First-principles data

We ran r²SCAN, of the electrons alone, at long wavelengths on SrCu2O2 (space group I4_1/amd, no. 141) and found that its refractive index is 2.358 and its optical anisotropy Δn is 0.070. Experimentally, AgAlS2 (I-42d) has a band gap of 3.13 eV (single crystal, room-temperature gap). When chalcopyrite AgAlS2 is calculated with an optimally tuned hybrid with spin-orbit coupling, the calculated bandgap is 3.84 eV. We ran PBEsol on the (015) TiW2Re surface (space group Immm, no. 71) and found that its surface energy is 3.68 J/m2. We ran r²SCAN+rVV10 on spinel ZnSc2Se4 and found that its density ρ is 4.76 g/cm^3, its energy above the convex hull of competing phases is 14 meV per atom and its E_coh is 4.62 eV atom⁻¹.